{"formula": "ordered ZnSe0.25Te0.75", "sg": "Pmm2", "xc": "DFT-PBEsol", "θD from the mean sound velocity [K]": 233.5}
{"formula": "InAlN2", "sg": "P3m1", "xc": "DFT-PBE", "θD from the mean sound velocity [K]": 528.3}
{"formula": "CoAgAl", "sg": "I4mm", "xc": "DFT-PBEsol", "θD from the mean sound velocity [K]": 397.4}
{"formula": "Heusler TiCo2Sn", "xc": "DFT (r2SCAN)", "θD from the mean sound velocity [K]": 452.2}
{"formula": "AlBN2", "sg": "P3m1", "xc": "DFT-PBE", "θD from the mean sound velocity [K]": 1076}
{"formula": "TiNbCN", "sg": "P4/mmm", "xc": "DFT-PBEsol", "θD from the mean sound velocity [K]": 824.3}
{"formula": "LaSc2S4Br", "sg": "P4/mmm", "xc": "DFT (r2SCAN)", "θD from the mean sound velocity [K]": 253.8}
{"formula": "ZrAlC2", "sg": "P4/mmm", "xc": "DFT-PBEsol", "θD from the mean sound velocity [K]": 672.1}
{"formula": "Sr2HfTiO6", "sg": "Amm2", "xc": "DFT-PBEsol", "θD from the mean sound velocity [K]": 514.0}
{"formula": "Sc2GaN3", "sg": "P-3m1", "case": "on the lattice of Sc2AlN3", "xc": "DFT-PBE", "θD from the mean sound velocity [K]": 739.4}
{"formula": "B2 TiCo", "sg": "Pm-3m", "xc": "DFT-PBE", "θD from the mean sound velocity [K]": 446.5, "experiment": "Debye temperature 400 K (from elastic constants, quoted from Siethoff)"}
{"formula": "HfNbN2", "sg": "P-6m2", "xc": "DFT-PBEsol", "θD from the mean sound velocity [K]": 583.8}
{"formula": "SiGe", "sg": "Imm2", "xc": "MACE-MPA-0 (machine-learned potential)", "θD from the mean sound velocity [K]": 404.4}
{"formula": "ScTaO4", "sg": "I-4m2", "xc": "DFT-PBE", "θD from the mean sound velocity [K]": 429.5}
{"formula": "ordered Ga0.8Al0.2P", "sg": "Cm", "xc": "SevenNet-0 (machine-learned potential)", "θD from the mean sound velocity [K]": 336.6}
{"formula": "Al", "xc": "EAM (force field)", "θD from the mean sound velocity [K]": 450.9, "experiment": "Debye temperature 420 K (cubic)"}
{"formula": "marcasite-type RuP2", "sg": "Pnnm", "xc": "DFT (r2SCAN)", "θD from the mean sound velocity [K]": 668.9}
{"formula": "Li2S", "sg": "P6_3/mmc", "xc": "PBEsol+U", "θD from the mean sound velocity [K]": 464.4}
{"formula": "Ge2Si", "sg": "P3m1", "xc": "GFN1-xTB (tight binding)", "θD from the mean sound velocity [K]": 347.4}
{"formula": "AlGaB2N4", "sg": "P-42m", "xc": "DFT-PBEsol", "θD from the mean sound velocity [K]": 1044}
{"formula": "Ga6AsSb5", "sg": "Cm", "xc": "PET-OMAD-S (machine-learned potential)", "θD from the mean sound velocity [K]": 245.8}
{"formula": "In2AlP2As", "sg": "P3m1", "xc": "DFT-PBEsol", "θD from the mean sound velocity [K]": 316.0, "harmonic mean of the directional hole effective masses [m0]": 0.144}
{"formula": "L12 Co3Pt", "xc": "DFT-PBEsol", "θD from the mean sound velocity [K]": 427.8}
{"formula": "AlB2-type YB2", "xc": "DFT (r2SCAN)", "θD from the mean sound velocity [K]": 794.4}
{"formula": "marcasite-type RuAs2", "sg": "Pnnm", "xc": "DFT-PBEsol", "θD from the mean sound velocity [K]": 478.6}
{"formula": "InGa2AlSb4", "sg": "Cm", "xc": "PET-OMat-S (machine-learned potential)", "θD from the mean sound velocity [K]": 228.0}
{"formula": "In2F", "sg": "P-3m1", "xc": "DFT-PBEsol", "θD from the mean sound velocity [K]": 140.1}
{"formula": "Si", "sg": "Ia-3", "xc": "PW91", "remark": "doubtful", "θD from the mean sound velocity [K]": 625.2, "experiment": "Debye temperature 517 K (polycrystal, calorimetric, low-temperature heat capacity)"}
{"formula": "LuPb2TaO6", "sg": "R3", "xc": "DFT-PBEsol", "θD from the mean sound velocity [K]": 275.4}
{"formula": "NaLiTa2O6", "sg": "R3", "xc": "DFT-PBE", "θD from the mean sound velocity [K]": 466.9}
{"formula": "GaBP2", "sg": "P-4m2", "xc": "DFT-PBE", "θD from the mean sound velocity [K]": 613.6, "harmonic mean of the directional hole effective masses [m0]": 0.244}
{"formula": "LiPSe2", "sg": "Cc", "xc": "PET-MAD-S 1.6 (machine-learned potential)", "θD from the mean sound velocity [K]": 238.4}